Simulation summary

tetragonal GeTiO3 [P4mm, No. 99]
functional: DFT-PBEsol
average volume per atom: 12 A^3/atom

rhombohedral SnSi6Ge7 [R3, No. 146], (0001)-plane biaxial strain: +1.6%
functional: PET-OMat-S (machine-learned potential)
average volume per atom: 23 A^3/atom

rhombohedral Ta2MoCo9 [R3m, No. 160], (0001)-plane biaxial strain: +0.8%
functional: DFT-PBEsol
average volume per atom: 11 A^3/atom

trigonal Cu2InGaO4 [P-3m1, No. 164], uniaxial strain ε = +1% along [0001]
functional: MACE-MPA-0+D3(BJ) (machine-learned potential)
average volume per atom: 13 A^3/atom

GaAlP2 [Cm], -0.75% uniaxial strain along [010]
functional: SevenNet-0 (machine-learned potential)
average volume per atom: 21 A^3/atom

monoclinic ordered WSe0.25S1.75 [Cm, No. 8], (100)-plane biaxial strain: -2%
functional: PET-OMat-S+D3(BJ) (machine-learned potential)
average volume per atom: 17 A^3/atom

tetragonal MoGeNi [I4mm, No. 107]
functional: DFT-PBEsol
average volume per atom: 13 A^3/atom

A15 Ta3Au, (110)-plane biaxial strain: -3%
functional: SevenNet-0 (machine-learned potential)
average volume per atom: 18 A^3/atom
measured: unstrained Ta3Au (Pm-3n): volume 17.78 Å³/atom (diffraction)